Task: estimate the MACE-MPA-0 (machine-learned potential) result for the neutral V_S defect (next to 3 Mo) in MoSnS₄ (space group P-6m2) (24-atom cell, μi = μi(pure element)) (remark: doubtful: it includes the strain energy of another functional's geometry).
Answer: formation energy 2.79 eV

Q: What does r²SCAN give for LiNa₂N₃O₆ (space group Imm2) (remark: doubtful)?
A: The hole mass (harmonic mean over directions) is 4.363 m_e.

Task: estimate the GGA-PBE result for a (001) slab of galena (lead sulfide) (space group Fm-3m) (17.7 Å thick film).
Answer: ionization energy 4.33 eV
In experiments on PbS (Fm-3m), the ionisation energy is 5 eV (photoemission threshold).

Task: estimate the SevenNet-l3i5 (machine-learned potential) result for NaK₃TeSeO₆ (space group P3).
Answer: formation energy -1.49 eV per atom

Q: What does r2SCAN+D3(BJ) give for an ultrathin sheet of GaIn₃Se₃S (space group Pm) (2 layers thick)?
A: The electron effective mass is 0.18 electron masses.

Task: estimate the GGA-PBEsol result for the (110) surface of zinc-blende CuCl (space group F-43m) (5.6 Å film).
Answer: electron affinity 3.89 eV

Task: estimate the MACE-MPA-0+D3(BJ) (machine-learned potential) result for SnGeSi₂O₈ (space group P1).
Answer: volume 16.4 Å³ per atom

Task: estimate the GGA-PBE result for a (100) slab of AlGa₂As₂Sb (space group Imm2) (6.3 Å thick film).
Answer: surface energy 0.58 J/m²

Q: What does GGA-PBEsol give for Cl substituting for N in δ′-NbN (space group P63/mmc) (1 in 18)?
A: The lattice constant a is 2.981 Å, the lattice constant c is 5.568 Å, the mean distance from the doped site to its 6 nearest neighbours is 2.349 Å and the change in volume per atom is 2.750 %.

Q: What does LDA (VWN) give for WMoSi₄ (space group Cmmm) (remark: doubtful)?
A: The density of states within about 0.2 eV of the Fermi level is 0.086 states/eV per atom.

Q: What does GGA-PBE give for InSc₄N₅ (space group I4/mmm)?
A: The elastic constant C33 is 327.4 GPa and the elastic constant C44 is 143.2 GPa.

Task: estimate the MACE-MPA-0+D3(BJ) (machine-learned potential) result for MgCd3O4 (space group P-43m).
Answer: energy of mixing from CdO and MgO in the F-43m structure -1.476 meV/atom

Task: estimate the GGA-PBEsol result for a (101) slab of Hf₂Si (dihafnium silicide) (space group I4/mcm) (14.0 Å thick film) (remark: doubtful: it includes the strain energy of another functional's geometry).
Answer: surface energy 2.39 J/m²

Task: estimate the PBE+D3(BJ) result for a sheet of Hf3SSe5 (space group Cm) (2 layers).
Answer: ionization energy 5.52 eV

Task: estimate the AM05 result for Y2Ni2Al (space group Immm).
Answer: density of states within about 0.2 eV of the Fermi level 0.725 states/eV per atom

Q: What does LDA give for a (100) slab of NiCoGeSi (space group P2₁) (13.7 Å thick film) (remark: doubtful: it includes the strain energy of another functional's geometry)?
A: The surface energy is 1.63 J/m².

Q: What does LDA give for TiGe₂O₆ (space group C2)?
A: The transverse speed of sound in a polycrystal is 2.019 km/s and the elastic Debye temperature is 277.4 K.

Q: What does PBE+D3(BJ) give for TiS3 (space group P21/m)?
A: The lattice constant a is 4.898 Å, the lattice constant b is 3.373 Å, the lattice constant c is 8.668 Å, the density is 3.366 g/cm³, the mean distance to the nearest neighbour is 2.247 Å and the β of the conventional cell is 97.13 °.
Measurements on it find a = 4.973, b = 3.405, c = 8.815 Å (powder XRD at room temperature, on the paper's own axes) and a density of 3.25 g/cm³ (x-ray).

Q: What does GGA-PBEsol give for TiRuRhAl (space group P4mm) (remark: doubtful: differences from other cells or methods may come from unequal k-meshes, smearings or other settings)?
A: The bulk modulus is 221 GPa.

Task: estimate the r²SCAN result for a (100) slab of perovskite calcium manganite (space group Pnma) (10.7 Å thick film) (remark: not the ground state).
Answer: ionization energy 6.09 eV

Q: What does GGA-PBEsol give for a (100) slab of MoHfO₅ (space group Pmn2₁) (3.8 Å thick film)?
A: The electron affinity is 4.32 eV.

Q: What does SevenNet-l3i5 (machine-learned potential) give for HfZrTiN3 (space group Imm2)?
A: The shear modulus (Hill average) is 126.8 GPa, the Young's modulus (Hill average) is 325.6 GPa, the Poisson's ratio (Hill average) is 0.283, the longitudinal speed of sound in a polycrystal is 6.892 km/s, the transverse speed of sound in a polycrystal is 3.788 km/s and the elastic Debye temperature is 560.9 K.

Q: What does SevenNet-l3i5+D3(BJ) (machine-learned potential) give for the neutral V_Te defect (site 4 of 4) in Cd₂PbSeTe₂ (space group Cm) (36-atom cell, μi = μi(pure element))?
A: The formation energy is 1.62 eV.

Task: estimate the MACE-MPA-0 (machine-learned potential) result for a (001) slab of Ruddlesden-Popper barium orthoplumbate (20.1 Å thick film).
Answer: surface energy 0.57 J/m²